First-principles data

According to PBEsol, a (010) slab of ordered Bi2S1.5Te1.5 in Cm (4.2 Å thick film) has a valence band maximum below the vacuum level of 4.87 eV. According to r2SCAN, a (11-20) slab of calcium cadmium phosphide CaCd2P2 in P-3m1 (6.5 Å thick film) has a valence band maximum below the vacuum level of 4.62 eV. According to PBE, the (001) surface of HfZrO4 in P-421m (12.9 Å film) has a valence band maximum below the vacuum level of 5.66 eV. At the PBE level, the (11-20) surface of Cd3Se2Te in P3m1 (6.7 Å film) shows a valence band maximum below the vacuum level of 5.52 eV. According to PBE+D3(BJ), a two-dimensional crystal of WSSe in R3m (4-layer stack) (remark: doubtful) has a valence band maximum below the vacuum level of 3.31 eV. According to PBE0@PBE, a (11-20) slab of lithium gallium sulfide LiGaS2 in P3m1 (15.2 Å thick film) has a valence band maximum below the vacuum level of 6.89 eV. At the HSE06@PBE level, a (11-20) slab of PbSnSSe in R3m (8.5 Å thick film) shows a valence band maximum below the vacuum level of 4.90 eV. According to PBE0@PBE, the (11-20) surface of CdBeSeTe in P3m1 (8.3 Å film) has a valence band maximum below the vacuum level of 6.51 eV. At the HSE06@PBE level, a (001) slab of CdSb-type ZnAs (11.5 Å thick film) shows a valence band maximum below the vacuum level of 5.09 eV. According to PBE0@PBE, a two-dimensional crystal of ordered In0.5Al0.5Se0.5Te0.5 (remark: doubtful) has a valence band maximum below the vacuum level of 5.71 eV. At the WC level, a (001) slab of bcc Hg (5.7 Å thick film) shows a valence band maximum below the vacuum level of 5.08 eV. According to PBEsol, the (11-20) surface of GeSiCSn in R3m (3.8 Å film) has a valence band maximum below the vacuum level of 4.82 eV. At the revPBE+D3(BJ) level, a sheet of BiInSe3 in R3m (2 layers) (remark: doubtful) shows a valence band maximum below the vacuum level of 5.25 eV. At the r²SCAN+D3(BJ) level, Te substituting for Cl in a sheet of ScCl3 (1 in 24) (remark: doubtful) shows a valence band maximum below the vacuum level of 6.85 eV. According to optB88-vdW, a (11-20) slab of ordered Ge0.75Si0.25 in P3m1 (4.0 Å layer with hydrogen surface passivation) has a valence band maximum below the vacuum level of 5.68 eV. At the HSE03 level, a two-dimensional crystal of α-GeSe in Pnma (thickness 1 layer) shows a valence band maximum below the vacuum level of 4.71 eV. Experiment gives GeSe (orthorhombic layered, Pnma) an ionisation energy of 5.48 eV (XPS).